| crystal | space group | expt. | theory | result |
|---|---|---|---|---|
| Au2PbGeSe4 | I-4 | - | DFT-PBE | density ρ 7.070 g/cm^3; average distance from each atom to its closest neighbor 2.564 Å; cell parameter a 6.042 Å; c-axis lattice parameter 12.73 Å; average Au-site bond length (4 nearest neighbors) 2.645 Å |
| ScGaP | P-62m | - | DFT-PBEsol | density ρ 4.845 g/cm^3; average distance from each atom to its closest neighbor 2.608 Å; cell parameter a 6.943 Å; c-axis lattice parameter 3.587 Å; average Ga-site bond length (12 nearest neighbors) 2.890 Å |
| YLuSi2O7 | C2/m | - | DFT-PBE | density ρ 5.021 g/cm^3; average distance from each atom to its closest neighbor 1.750 Å; cell parameter a 10.51 Å; lattice constant b 8.954 Å; c-axis lattice parameter 6.844 Å; conventional unit-cell parameter β 117.5 degrees |
| HfMoSi | F-43m | - | DFT-PBE | density ρ 8.623 g/cm^3; average distance from each atom to its closest neighbor 2.665 Å; cell parameter a 6.154 Å; average Mo-site bond length (8 nearest neighbors) 2.665 Å |
| NiMgN2Cl2 | Amm2 | - | rev-vdW-DF2 | density ρ 3.206 g/cm^3; average distance from each atom to its closest neighbor 2.011 Å; cell parameter a 3.419 Å; lattice constant b 3.352 Å; c-axis lattice parameter 16.44 Å; average Mg-site bond length (2 nearest neighbors) 2.084 Å |
| bcc indium metal | - | In (A6, I4/mmm): density = 7.31 g/cm³ (298 K) | DFT-PBEsol | density ρ 7.402 g/cm^3; average distance from each atom to its closest neighbor 3.222 Å; cell parameter a 3.721 Å; average In-site bond length (8 nearest neighbors) 3.222 Å |
| HfOs | Pm-3m | a = 3.239 Å (diffraction) | DFT-PBEsol | density ρ 18.35 g/cm^3; average distance from each atom to its closest neighbor 2.788 Å; cell parameter a 3.219 Å; average Os-site bond length (8 nearest neighbors) 2.788 Å |
| Mn4N (tetramanganese nitride) | P-43m | Mn4N (Pm-3m): density = 6.789 g/cm³ (X-ray density) | DFT (LDA) | density ρ 7.861 g/cm^3; average distance from each atom to its closest neighbor 1.773 Å; cell parameter a 3.669 Å; average distance from the Mn site to its first coordination shell 1.773 Å |
| In3GaTe4 | Cm | - | PBE+D3(BJ) | density ρ 5.671 g/cm^3; average distance from each atom to its closest neighbor 2.739 Å; cell parameter a 17.35 Å; lattice constant b 4.263 Å; c-axis lattice parameter 7.392 Å; conventional unit-cell parameter β 98.08 degrees |
| CuAlO2 (copper(I) aluminate) | P4mm | CuAlO2 (delafossite, R-3m): density = 5.06 g/cm³ | DFT-PBEsol | density ρ 4.849 g/cm^3; average distance from each atom to its closest neighbor 1.935 Å; cell parameter a 3.617 Å; c-axis lattice parameter 3.206 Å; average Al-site bond length (4 nearest neighbors) 1.810 Å |
| WTiSe2Te2 | P-6m2 | - | PBE+D3(BJ) | density ρ 7.952 g/cm^3; average distance from each atom to its closest neighbor 2.644 Å; cell parameter a 3.479 Å; c-axis lattice parameter 12.84 Å; average Ti-site bond length (6 nearest neighbors) 2.567 Å |
| Pt2Co2GeSi3 | Pm | - | DFT-PBE | density ρ 9.950 g/cm^3; average distance from each atom to its closest neighbor 2.319 Å; cell parameter a 5.344 Å; lattice constant b 3.434 Å; c-axis lattice parameter 6.046 Å; conventional unit-cell parameter β 90.64 degrees |
| AuSbTe2O8 | P2 | - | DFT-PBEsol | density ρ 6.510 g/cm^3; average distance from each atom to its closest neighbor 1.963 Å; cell parameter a 5.206 Å; lattice constant b 6.569 Å; c-axis lattice parameter 5.382 Å; conventional unit-cell parameter β 103.4 degrees |
| CuNiTi2O6 | R3 | - | DFT-PBE | density ρ 5.042 g/cm^3; average distance from each atom to its closest neighbor 1.921 Å; cell parameter a 5.081 Å; c-axis lattice parameter 13.87 Å; average Cu-site bond length (6 nearest neighbors) 2.116 Å |
| LiPtAgGa | F-43m | - | DFT-PBEsol | density ρ 10.69 g/cm^3; average distance from each atom to its closest neighbor 2.676 Å; cell parameter a 6.179 Å; average Li-site bond length (8 nearest neighbors) 2.676 Å |
| InGa2NAs2 | P3m1 | - | DFT-PBE | density ρ 5.426 g/cm^3; average distance from each atom to its closest neighbor 2.287 Å; cell parameter a 3.891 Å; c-axis lattice parameter 9.760 Å; average N-site bond length (4 nearest neighbors) 2.214 Å |
| MgPbS2 | P-6m2 | - | rev-vdW-DF2 | density ρ 4.120 g/cm^3; average distance from each atom to its closest neighbor 2.547 Å; cell parameter a 4.081 Å; c-axis lattice parameter 16.52 Å; average Mg-site bond length (3 nearest neighbors) 2.371 Å |
| Cs2CuBiBr6 | P4/mmm | - | DFT-PBEsol | density ρ 5.026 g/cm^3; average distance from each atom to its closest neighbor 2.875 Å; cell parameter a 5.598 Å; c-axis lattice parameter 10.73 Å; average Br-site bond length (2 nearest neighbors) 2.760 Å |
| Li2Au3Cl6 | C2/m | - | DFT-PBE | density ρ 4.982 g/cm^3; average distance from each atom to its closest neighbor 2.368 Å; cell parameter a 7.999 Å; lattice constant b 6.929 Å; c-axis lattice parameter 9.940 Å; conventional unit-cell parameter β 98.42 degrees |
| W2CGe | R-3m | - | DFT (r2SCAN) | density ρ 13.95 g/cm^3; average distance from each atom to its closest neighbor 2.276 Å; cell parameter a 3.109 Å; c-axis lattice parameter 19.30 Å; average Ge-site bond length (12 nearest neighbors) 2.936 Å |
| AlBNP | P3m1 | - | r²SCAN+rVV10 | density ρ 2.611 g/cm^3; average distance from each atom to its closest neighbor 2.027 Å; cell parameter a 2.570 Å; average Al-site bond length (9 nearest neighbors) 2.600 Å |
| RuNi7Si4 | P-3m1 | - | DFT-PBE | density ρ 7.645 g/cm^3; average distance from each atom to its closest neighbor 2.344 Å; cell parameter a 3.921 Å; c-axis lattice parameter 10.18 Å; average Ru-site bond length (14 nearest neighbors) 2.634 Å |
| PbSi11 | P3m1 | - | DFT-PBEsol | density ρ 3.357 g/cm^3; average distance from each atom to its closest neighbor 2.369 Å; cell parameter a 3.902 Å; c-axis lattice parameter 19.36 Å; average Pb-site bond length (4 nearest neighbors) 2.586 Å |
| FeTaSe2Te2 | P-6m2 | - | rVV10 | density ρ 7.589 g/cm^3; average distance from each atom to its closest neighbor 2.637 Å; cell parameter a 3.544 Å; c-axis lattice parameter 13.08 Å; average Fe-site bond length (6 nearest neighbors) 2.629 Å |